Computed values

Zn2Ge2P2SbAs [P1, No. 1] (+0.8% biaxial strain in the (001) plane) was studied in r2SCAN, where its lowest q = 0 optical phonon frequency ν_opt (minus sign if imaginary) equals 77.13 cm-1. Al3B3As4Sb2 [P3m1, No. 156] (-1.5% biaxial strain in the (0001) plane) was studied in AM05 (remark: doubtful: the k-mesh, or the interpolation on it, may be too coarse), where its energy relative to the unstrained structure equals 3.342 meV/atom and its mean in-plane stress σ∥ (positive = tensile) equals -2.139 GPa. Within PET-OMat-S+D3(BJ) (machine-learned potential), Mg2Zn3O5 [I-4m2] (-1% biaxial strain in the (001) plane) is found to have a cell volume per atom of 12 Å³ per atom. Within HSE06, Ca2MgN2 [C2/m] (+1% biaxial strain in the (001) plane) is found to have a computed energy gap of 1.1 eV. Within PBEsol, KZn2Cd2As3 [R-3m, No. 166] is found to have a near-Fermi-level density of states (DOS, window half-width ≈ 0.2 eV) of 0.134 states/eV per atom, a Hill shear modulus of 16.21 GPa, an E_Hill of 42.89 GPa, a second-order elastic constant C11 of 72.27 GPa, a second-order elastic constant C12 of 45.00 GPa and a second-order elastic constant C13 of 20.61 GPa. Within PET-OMat-S (machine-learned potential), Y2RuCoZn [Imm2, No. 44] is found to have a cell volume per atom of 19 Å³ per atom. YScAg4 [C2/m, No. 12] (+0.5% biaxial strain in the (010) plane) was studied in SevenNet-0 (machine-learned potential) (remark: without LO-TO splitting), where its highest-frequency Γ mode without LO–TO splitting equals 207 cm-1. Pb2MgSnS4 [P2/m, No. 10] was studied in r2SCAN, where its lowest q = 0 optical phonon frequency ν_opt (minus sign if imaginary) equals 29.93 cm-1. YCuMg5 [P4/mmm, No. 123] was studied in r2SCAN (remark: without LO-TO splitting), where its highest-frequency Γ mode without LO–TO splitting equals 262 cm-1. BaAu2SiTe3Se [P1] (-1.6% uniaxial strain along [100]) was studied in r2SCAN, where its energy relative to the unstrained structure equals 0.603 meV/atom and its σ_uniaxial (tensile > 0) equals -0.368 GPa. Within PET-MAD-S 1.6 (machine-learned potential), NbAs [I4_1md, No. 109] (-1.2% biaxial strain in the (100) plane) (remark: without LO-TO splitting) is found to have a highest-frequency Γ mode without LO–TO splitting of 276 cm-1. In experiments on unstrained NbAs (body-centred tetragonal, non-centrosymmetric (C4v), I41md), the highest zone-centre phonon is 275 cm⁻¹ (single crystal, 300 K, Raman spectroscopy). WPdNi [Cmcm, No. 63] was studied in r2SCAN, where its computed energy gap equals 0.0 eV. CsAlSeS [Ama2] (-0.5% uniaxial strain along [001]) was studied in MS2, where its computed min. direct gap equals 3.691 eV. Within rMGGAC, CsRb3TeHI [Imm2, No. 44] (remark: doubtful) is found to have a harmonic average of the effective mass of holes over crystal directions of 1.973 m0. Within vdW-DF-cx, In2Se5 [I4/m] is found to have a cell volume per atom of 26 Å³ per atom. Within r2SCAN, ZrZnGa2 [P4/mmm, No. 123] is found to have a near-Fermi-level density of states (DOS, window half-width ≈ 0.2 eV) of 0.223 states/eV per atom and an average electron speed at the Fermi level of 9.736 10⁵ m/s. Sr2Ag3AuAl6 [P-6m2, No. 187] was studied in PET-OMAD-S (machine-learned potential), where its Hill shear modulus equals 43.28 GPa, its E_Hill equals 108.8 GPa, its highest zone-center phonon frequency of the computed cell equals 358.4 cm-1, its alloy formation enthalpy from the P6/mmm parent compounds SrAg2Al3 and SrAu2Al3 equals -1.671 meV/atom, its VRH Poisson's ratio equals 0.257 and its polycrystalline P-wave velocity equals 4.678 km s⁻¹. LaYRu2Co2B4 [C222] (-0.75% uniaxial strain along [100]) was studied in r2SCAN, where its near-Fermi-level density of states (DOS, window half-width ≈ 0.2 eV) equals 0.260 states/eV per atom, its energy relative to the unstrained structure equals 0.802 meV/atom and its σ_uniaxial (tensile > 0) equals -2.337 GPa. Within LAK, L12 Pd3Au is found to have a formation enthalpy of -0.1 eV/atom. Within rVV10, Ti3S3Se2Te [Cm] is found to have a near-Fermi-level density of states (DOS, window half-width ≈ 0.4 eV) of 0.419 states/eV per atom, a Hill shear modulus of 22.00 GPa, an E_Hill of 54.75 GPa, a highest zone-center phonon frequency of the computed cell of 347.5 cm-1 and a VRH Poisson's ratio of 0.244. VTiCN [P4/nmm, No. 129] was studied in PBEsol, where its second-order elastic constant C33 equals 610.2 GPa, its second-order elastic constant C44 equals 180.5 GPa, its VRH Poisson's ratio equals 0.217, its polycrystalline P-wave velocity equals 10.14 km s⁻¹, its vt (polycrystal) equals 6.093 km s⁻¹ and its ΘD (elastic) equals 963.0 K. Within HSE06, Sc3TaO [Pm-3m] is found to have a near-Fermi-level density of states (DOS, window half-width ≈ 0.4 eV) of 0.947 states/eV per atom and a highest zone-center phonon frequency of the computed cell of 399.8 cm-1. LiYS2 [I4_1/amd, No. 141] was studied in r2SCAN, where its computed min. direct gap equals 2.423 eV. Within r2SCAN, ordered Ca2Se0.5S2.5 [Cm, No. 8] is found to have an average Ca-site bond length (7 nearest neighbors) of 2.952 Å. Within PBEsol, ordered Cd0.25Hg0.75Te [R3m, No. 160] (at 0.5 GPa) is found to have a computed energy gap of 0.0 eV. Within HSE06, Ti3In [Pm-3m, No. 221] is found to have a near-Fermi-level density of states (DOS, window half-width ≈ 0.2 eV) of 0.717 states/eV per atom. CuAlC4N4 [P-43m, No. 215] was studied in r2SCAN (remark: without LO-TO splitting), where its highest-frequency Γ mode without LO–TO splitting equals 2273 cm-1. ordered Hg0.25Zn0.75Se [P-43m, No. 215] (on the lattice of HgZn3S4) was studied in Stillinger-Weber (force field) (remark: without LO-TO splitting), where its highest-frequency Γ mode without LO–TO splitting equals 363 cm-1. Y3Sc2InN6 [C2/m, No. 12] (+3.6% uniaxial strain along [010]) was studied in HSE06, where its computed min. direct gap equals 1.694 eV. Within PBEsol, Li2ZnSiS4 [I-4, No. 82] (remark: without LO-TO splitting) is found to have a highest-frequency Γ mode without LO–TO splitting of 506 cm-1. K2RbScI6 [R3, No. 146] was studied in r2SCAN (remark: doubtful), where its harmonic average of the effective mass of holes over crystal directions equals 7.745 m0. Within PBEsol, NaLaAuP [F-43m, No. 216] is found to have a lowest q = 0 optical phonon frequency ν_opt (minus sign if imaginary) of 83.77 cm-1 and a double refraction (ne − no) of 0.000.